Simulation summary

We ran r2SCAN on Mg₂SeTe in R3̄m (+0.5% [11̄00] uniaxial strain) and found that its average lateral strain is -0.111 %. When RbCsAg₃AuP₂ in Cm is calculated with HSE06 (remark: doubtful: it includes the strain energy of another functional's geometry), the mixing energy relative to RbCsAu₄P₂ and RbCsAg₄P₂ in the I4̄m2 structure is -1.433 meV per atom. When beta-BeO ((001) in-plane biaxial strain of +1.2%) is calculated with r2SCAN, the strain component in the direction normal to (001) is -0.519 %. When ZrAuCuZn in F4̄3m is calculated with r2SCAN, the DOS near EF (about ±0.2 eV) is 0.339 states/eV per atom, the avg. Fermi velocity vF is 5.741 10⁵ m/s, the unscreened plasma energy averaged over polarisation directions is 4.259 eV and the product of resistivity and electron mean free path, averaged over directions is 16.23 10⁻¹⁶ Ω m². When Cr₂S₃Se in P3m1 is calculated with rVV10, the V/N is 17.5 Å^3/atom. When Sr₂LaAl₉ in R3̄m is calculated with PET-OMat-S (machine-learned potential), the lowest zone-center optical phonon frequency (negative if imaginary) is 80.33 cm-1. We ran MACE-MPA-0 (machine-learned potential) on InAlO₃ in P2₁/m (remark: without LO-TO splitting) and found that its highest phonon wavenumber at q = 0 (without LO–TO splitting) is 746 cm-1. We ran LDA on In₄GeSb₂Se in I4̄2m and found that its V/N is 30.6 Å^3/atom. We ran r2SCAN on ZrAuAg in I4mm and found that its ΔHf is -0.36 eV/atom. When unstrained Cu3AsS4 (Pmn21) is measured, the smallest direct gap is 1.44 eV (optical and photocurrent spectra). When Cu₃AsS₄ in P4̄3m (+2% uniaxial deformation along [110], cell otherwise fixed) is calculated with HSE06 (remark: doubtful), the calculated direct band gap is 0.815 eV. We ran PBEsol on Sr2AgAuNi2Si4 in C222 and found that its Debye temperature derived from elastic moduli is 351.8 K. When Ga3In2P4Sb in Imm2 (on the lattice of Ga3In2As4Sb) is calculated with LDA, the DOS near EF (about ±0.2 eV) is 0.046 states/eV per atom.